compound; symmetry; method; remark; result; measured
monoclinic NbMo3O11; P2_1/c; r2SCAN+rVV10; -; "largest atomic magnetic moment 0.17 μB; saturation magnetic polarisation J_s 0.03 T; magnitude of the spin polarisation P at the Fermi energy 11 %"; -
monoclinic In17NbSb6S36; Pm; HSEsol; -; "largest atomic magnetic moment 1.06 μB; saturation magnetic polarisation J_s 0.02 T"; -
orthorhombic Nd3Mn4Sn4; Immm; DFT (r2SCAN); 4f moments left out; "largest atomic magnetic moment 4.00 μB; saturation magnetic polarisation J_s 0.00 T; magnitude of the spin polarisation P at the Fermi energy 0.00 %; energy by which FM order is favored over the best competing order -108 meV per magnetic atom"; -
monoclinic FeCo4Al; C2/m; DFT (r2SCAN); -; "largest atomic magnetic moment 2.99 μB; saturation magnetic polarisation J_s 1.64 T; magnitude of the spin polarisation P at the Fermi energy 60 %; energy by which FM order is favored over the best competing order 59 meV per magnetic atom"; -
cubic Ag12RhWO8(PO4)2; F23; DFT (r2SCAN); -; "largest atomic magnetic moment 2.21 μB; saturation magnetic polarisation J_s 0.13 T"; -
hexagonal Hf4B2Te; P6_3/mmc; DFT (r2SCAN); -; "largest atomic magnetic moment 0.08 μB; saturation magnetic polarisation J_s 0.00 T; magnitude of the spin polarisation P at the Fermi energy 0.00 %"; -
TiVTe2; P-3m1; r2SCAN+rVV10; -; "largest atomic magnetic moment 2.48 μB; saturation magnetic polarisation J_s 0.00 T; energy by which FM order is favored over the best competing order -64 meV per magnetic atom"; -
triclinic V19S36; P1; DFT (r2SCAN); -; "largest atomic magnetic moment 1.73 μB; saturation magnetic polarisation J_s 0.27 T; magnitude of the spin polarisation P at the Fermi energy 100 %; energy by which FM order is favored over the best competing order 7.2 meV per magnetic atom"; -
La4IrCu2Si3HCl; R3m; DFT (r2SCAN); -; "largest atomic magnetic moment 0.14 μB; saturation magnetic polarisation J_s 0.02 T; magnitude of the spin polarisation P at the Fermi energy 22 %; energy by which FM order is favored over the best competing order 19.2 meV per magnetic atom"; -
TaSe2; P-62c; r2SCAN+rVV10; the magnetic order is undecided; "largest atomic magnetic moment 0.38 μB; saturation magnetic polarisation J_s 0.12 T; magnitude of the spin polarisation P at the Fermi energy 36 %; energy by which FM order is favored over the best competing order 1 meV per magnetic atom"; -
rhombohedral Ni3Pt7; R-3m; DFT (r2SCAN); the magnetic order is undecided; "largest atomic magnetic moment 1.06 μB; saturation magnetic polarisation J_s 0.33 T; magnitude of the spin polarisation P at the Fermi energy 25 %; energy by which FM order is favored over the best competing order 0.0 meV per magnetic atom"; -
In8Ga6AlMoF32; C2/m; DFT (r2SCAN); the magnetic order is undecided; "largest atomic magnetic moment 1.67 μB; saturation magnetic polarisation J_s 0.05 T; energy by which FM order is favored over the best competing order 0.0 meV per magnetic atom"; -
monoclinic Zn16TcP7N24; Pm; r2SCANh; the magnetic order is undecided; "largest atomic magnetic moment 0.88 μB; saturation magnetic polarisation J_s 0.05 T"; -
VCrCo2; Fm-3m; DFT (r2SCAN); -; "largest atomic magnetic moment 2.27 μB; saturation magnetic polarisation J_s 1.22 T; magnitude of the spin polarisation P at the Fermi energy 76 %; energy by which FM order is favored over the best competing order 57 meV per magnetic atom"; -
triclinic Cu5CdSi8O20(OH)4; P1; r2SCAN+U+rVV10; the magnetic order is undecided; "largest atomic magnetic moment 0.75 μB; saturation magnetic polarisation J_s 0.03 T; energy by which FM order is favored over the best competing order -5 meV per magnetic atom"; -
Li12Ag12Cu10Se3I32; P3; r2SCAN+rVV10; the magnetic order is undecided; "largest atomic magnetic moment 0.17 μB; saturation magnetic polarisation J_s 0.01 T; magnitude of the spin polarisation P at the Fermi energy 48 %; energy by which FM order is favored over the best competing order 0.0 meV per magnetic atom"; -
hexagonal Fe2B3; P6_3/mmc; DFT (r2SCAN); the magnetic order is undecided; "largest atomic magnetic moment 0.24 μB; saturation magnetic polarisation J_s 0.00 T; magnitude of the spin polarisation P at the Fermi energy 0.00 %; energy by which FM order is favored over the best competing order -3 meV per magnetic atom"; -
tetragonal Sr2CoMoO6; I4/m; DFT (r2SCAN); the magnetic order is undecided; "largest atomic magnetic moment 2.58 μB; saturation magnetic polarisation J_s 0.00 T"; -
tetragonal Cs3Nb8O12; I4/mmm; DFT (r2SCAN); the magnetic order is undecided; "largest atomic magnetic moment 0.07 μB; saturation magnetic polarisation J_s 0.02 T; magnitude of the spin polarisation P at the Fermi energy 3 %"; -
CoMn3Mo2N6; R3m; DFT (r2SCAN); -; "largest atomic magnetic moment 3.85 μB; saturation magnetic polarisation J_s 0.00 T; energy by which FM order is favored over the best competing order -176 meV per magnetic atom"; -
monoclinic Ni7AuGa16S32; C2/m; r2SCAN+rVV10; -; "largest atomic magnetic moment 1.41 μB; saturation magnetic polarisation J_s 0.00 T; energy by which FM order is favored over the best competing order -18 meV per magnetic atom"; -
Fe11Ti(PO4)8; P1; r2SCAN+U; -; "largest atomic magnetic moment 3.49 μB; saturation magnetic polarisation J_s 0.04 T; energy by which FM order is favored over the best competing order -14 meV per magnetic atom"; -
Ba7GdZr2Ti6O23N; Cm; DFT (r2SCAN); the magnetic order is undecided; "largest atomic magnetic moment 6.87 μB; saturation magnetic polarisation J_s 0.15 T; energy by which FM order is favored over the best competing order 0.0 meV per magnetic atom"; -
CuSeO4; P-1; r2SCAN+U+rVV10; -; "largest atomic magnetic moment 0.74 μB; saturation magnetic polarisation J_s 0.00 T; energy by which FM order is favored over the best competing order -13 meV per magnetic atom"; CuSeO4 (Pnma): ordered moment = 0.9 μB (for Cu, give or take 0.1, at 7.2 K, by neutron diffraction, on a powder)